Within DFT (LDA), VMnAl2 (P4/mmm) is found to have a cell volume per atom of 12.9 A^3/atom.
GaAl4N5 (Imm2) was studied in LAK, where its calculated band gap Eg equals 4.17 eV.
Within DFT (LDA), WAlO4 (C2/m) (+1% biaxial strain in the (100) plane) is found to have a calculated lowest direct band-gap energy E_dir of 1.086 eV.
Within DFT (LDA), TiReS4 (P-3m1) is found to have an electronic density of states near the Fermi level (within about 0.4 eV) of 0.628 states/eV per atom and a highest spin magnetic moment among all atomic sites of 0.000 μ_B.
Within DFT (PBEsol), LaRuMnSi2 (I-4m2) is found to have an electronic density of states near the Fermi level (within about 0.2 eV) of 0.493 states/eV per atom, a spin polarization P close to the Fermi level of -4.33 %, a GH of 74.20 GPa, a VRH Young's modulus of 187.8 GPa, a stiffness matrix element C11 of 225.6 GPa and a stiffness matrix element C12 of 100.6 GPa.
Cu2CdGeS2Te2 (C2) was studied in DFT (PBEsol), where its cell volume per atom equals 23.5 A^3/atom.
Within DFT (PBEsol), cubic NbC (+0.8% (110) biaxial strain) is found to have a cell volume per atom of 11.1 A^3/atom. Measurements on unstrained NbC (Fm-3m) find a volume of 11.16 Å³/atom (diffraction).
RhPb2 (Fm-3m) was studied in rSCAN, where its electronic density of states near the Fermi level (within about 0.2 eV) equals 0.490 states/eV per atom and its average Fermi velocity equals 7.664 10⁵ m/s.
Co2Ir2CuRu2 (Pm) (at the lattice parameters of Co2Ni2CuRu2) was studied in HSE12, where its electronic density of states near the Fermi level (within about 0.4 eV) equals 0.418 states/eV per atom, its spin polarization P close to the Fermi level equals 0.76 % and its highest spin magnetic moment among all atomic sites equals 2.322 μ_B.
Within DFT (PBEsol), BaSiTe3 (C2/m) (remark: without LO-TO splitting) is found to have a highest-frequency Γ mode without LO–TO splitting of 380 cm⁻¹.
ZrSnPt2Se8 (C2/m) was studied in rev-vdW-DF2, where its formation energy equals -0.59 eV atom⁻¹.
In2Al5P5Sb2 (R3m) (uniaxial [11-20] strain of +1.5%) was studied in hybrid DFT (HSE06), where its calculated band gap Eg equals 0.82 eV.